First-principles data

## orthorhombic BC<sub>2</sub>N [Pmm2, no. 25], under uniaxial strain of +4.5% in the [010] direction, other dimensions fixed
PBE results
static dielectric constant: 8.2

## AuCu3-type ThSn<sub>3</sub>, (001) plane strained biaxially by -3%
rSCAN results
average of the two in-plane principal stresses (tension taken as positive): -2.596 GPa

## trigonal HfTaNbC<sub>3</sub> [P3m1, no. 156], uniaxial strain ε = -3% along [0001]
MACE-MPA-0 (machine-learned potential) results
cell volume per atom: 11.5 Å³/atom

## hexagonal WMoS<sub>2</sub>Se<sub>2</sub> [P-6m2, no. 187]
GW (G0W0 from PBE) results
remark: doubtful
computed VBM–CBM gap: 1.24 eV
expt.: WMoS2Se2 (alloy, P63/mmc): optical gap = 1.74 eV (nanostructure, UV-Vis absorbance)

## Cd2ZnS3 [P3m1]
PBEsol results
average electron effective mass: 0.13 m₀

## orthorhombic ZrTa<sub>3</sub>C<sub>4</sub> [Pmmm, no. 47]
PET-OMat-S (machine-learned potential) results
remark: without LO-TO splitting
highest Γ-point phonon frequency: 655 cm-1

## Sr2HfSnO6 [P4/mbm]
PBE results
remark: doubtful
m<sub>h</sub>* (harmonic average over directions): 2.340 m₀

## orthorhombic Hf<sub>3</sub>WO<sub>8</sub> [Cmmm, no. 65], (001) plane strained biaxially by -0.5%
PBE results
longest Hf–neighbour distance in the first coordination sphere: 2.117 Å
strain perpendicular to the (001) plane: 0.444 %

## monoclinic WMo<sub>6</sub>CrN<sub>8</sub> [Pm, no. 6], (001) plane strained biaxially by +1%
LDA results
longest N–neighbour distance in the first coordination sphere: 2.212 Å
strain perpendicular to the (001) plane: -0.542 %

## rhombohedral CrFeCo<sub>4</sub>Ge<sub>2</sub> [R-3m, no. 166], (0001) plane strained biaxially by +2%
PBEsol results
cell volume per atom: 11.7 Å³/atom

## orthorhombic WCr<sub>3</sub>O<sub>8</sub> [Cmmm, no. 65], (001) plane strained biaxially by +1.6%
PBE results
net magnetization: 0.66 μB/atom

## Mn2SeTe [P-6m2], -2.4% uniaxial strain along [0001]
AM05 results
computed VBM–CBM gap: 0.00 eV
expt.: Mn2SeTe (alloy, P63mc): band gap = 2.7 eV (film, UV-visible optical transmission)

## orthorhombic ZrO<sub>2</sub> [Pca2<sub>1</sub>, no. 29], (001) biaxial strain, ε<sub>∥</sub> = +2%, ε<sub>⊥</sub> = 0
rigid-ion Morse (force field) results
energy difference ΔE with respect to the unstrained lattice: 19.21 meV per atom
average of the two in-plane principal stresses (tension taken as positive): 12.76 GPa

## LiNbO3-type MgTiO3 [R3c]
PBE results
remark: doubtful: it includes the strain energy of another functional's geometry
formation energy from the elements: -2.92 eV/atom
expt.: MgTiO3 (geikielite, rhombohedral, R-3): formation enthalpy = -1573 kJ/mol, or -3.2601 eV/atom (298 K)

## BaHI [P4/nmm], +2.25% shear strain between [100] and [001]
PBE results
m<sub>h</sub>* (harmonic average over directions): 0.701 m₀
energy difference ΔE with respect to the unstrained lattice: 0.793 meV per atom
shear stress τ: 0.373 GPa

## VWSe4 [P-6m2], on the lattice of TaWSe4
PBE+D3(BJ) results
mean NN distance: 2.526 Å
average distance from the V site to its 6 nearest neighbors: 2.500 Å